DFT results

YMnGe (Pnma), neutral V(Mn) center, calculated in a cell of 24 atoms by r²SCAN => density of states within about 0.4 eV of the Fermi energy 0.548 states/eV per atom, spin polarisation near the Fermi level -10.94 %, net spin magnetization integrated over the cell 3.524 μ_B, maximum local spin moment 3.953 μ_B
Sc3CP (Cmcm), S(C) center, on 1 of 6 sublattice sites by HSE (remark: doubtful: the average over energy may be far from the value at the Fermi level itself, and can even change the other way) => density of states within about 0.4 eV of the Fermi energy 0.493 states/eV per atom
IrNi (Pmmn) by GGA-PBEsol => density of states within about 0.4 eV of the Fermi energy 1.436 states/eV per atom
Pd3CuO6 (R3), neutral Cu-on-Pd antisite (site 1 of 3), 40-atom cell by GGA-PBEsol => density of states within about 0.4 eV of the Fermi energy 0.560 states/eV per atom
YCo4Al (P-6m2) by r2SCAN+rVV10 => density of states within about 0.4 eV of the Fermi energy 0.759 states/eV per atom, spin polarisation near the Fermi level -49.26 %, maximum local spin moment 1.798 μ_B [experiment: YCo4Al (alloy, P6/mmm): ordered moment 1.5 μB (for Co, 2 K, powder neutron diffraction)]
Ba3SnN (Pm-3m), Bi substituting for Sn, 1 in 8 by r2SCAN+SOC => density of states within about 0.4 eV of the Fermi energy 1.049 states/eV per atom
Sr2Ag3GaAl4 (P-4m2) by r2SCAN+SOC => density of states within about 0.4 eV of the Fermi energy 0.427 states/eV per atom
CaRhCu4 (F-43m), neutral V(Cu) center, calculated in a cell of 24 atoms by vdW-DF3-opt1 => density of states within about 0.4 eV of the Fermi energy 0.432 states/eV per atom
Hf4Zr3C7 (R-3m), neutral Zr vacancy (site 2 of 2), 42-atom cell by GGA-PBEsol => density of states within about 0.4 eV of the Fermi energy 0.275 states/eV per atom
Ru6Pt (P-3m1), Ni substituting for Pt, 12.5% Ni by r²SCAN => density of states within about 0.4 eV of the Fermi energy 0.885 states/eV per atom
Cr3Si-type triniobium aluminide, Rh(Nb) center, on 1 of 24 sublattice sites by HSE => density of states within about 0.4 eV of the Fermi energy 0.806 states/eV per atom
In3Al2N3As2 (Cm) by GAM => density of states within about 0.4 eV of the Fermi energy 0.053 states/eV per atom
Hf8NbC6 (C2/m) by HSE => density of states within about 0.4 eV of the Fermi energy 0.380 states/eV per atom
Ti2Mo3Si3 (Ibam) by DFT-LDA => density of states within about 0.4 eV of the Fermi energy 0.644 states/eV per atom
Zr2Ta2WC5 (Cm), neutral C vacancy (site 3 of 5), 30-atom cell by r2SCAN+rVV10 => density of states within about 0.4 eV of the Fermi energy 0.297 states/eV per atom
BaNiSnGe2 (I4mm), Ag(Ni) center, on 1 of 5 sublattice sites by HSE => density of states within about 0.4 eV of the Fermi energy 0.293 states/eV per atom
Y2CoAl (P4/mmm), Hg(Al) center, on 1 of 8 sublattice sites by r²SCAN => density of states within about 0.4 eV of the Fermi energy 0.481 states/eV per atom, spin polarisation near the Fermi level 15.92 %, net spin magnetization integrated over the cell 6.781 μ_B, maximum local spin moment 1.581 μ_B
Ti6In2N (P4/mmm), Sn(Ti) center (14-fold site), with 8.33% tin by HSE => density of states within about 0.4 eV of the Fermi energy 0.740 states/eV per atom
NbCo7 (Fm-3m), Ti substituting for Nb, 1 in 4 by r²SCAN (remark: doubtful) => density of states within about 0.4 eV of the Fermi energy 0.760 states/eV per atom, spin polarisation near the Fermi level -60.98 %, net spin magnetization integrated over the cell 39.56 μ_B, maximum local spin moment 2.072 μ_B
Mn3Ru3ZnP4 (P-6m2), As(P) center (9-fold site), on 1 of 12 sublattice sites by r²SCAN => density of states within about 0.4 eV of the Fermi energy 0.442 states/eV per atom, spin polarisation near the Fermi level -10.01 %, net spin magnetization integrated over the cell 28.21 μ_B, maximum local spin moment 3.239 μ_B
fluorite-type platinum dialuminide, Ge(Pt) center, on 1 of 16 sublattice sites by HSE => density of states within about 0.4 eV of the Fermi energy 0.312 states/eV per atom
Pt2CuAl (P4/mmm), Sn substituting for Al, 1 in 8 by r2SCAN+SOC => density of states within about 0.4 eV of the Fermi energy 0.217 states/eV per atom
Sc4PdNi2Zn (R-3m), Mn substituting for Sc (next to 4 Ni, 1 Pd and 3 Zn), 1 in 16 by r²SCAN => density of states within about 0.4 eV of the Fermi energy 0.650 states/eV per atom, spin polarisation near the Fermi level -0.29 %, net spin magnetization integrated over the cell 4.646 μ_B, maximum local spin moment 4.156 μ_B
Mg3Au4Sn (Im-3m), Sb(Sn) center, on 1 of 4 sublattice sites by HSE => density of states within about 0.4 eV of the Fermi energy 0.239 states/eV per atom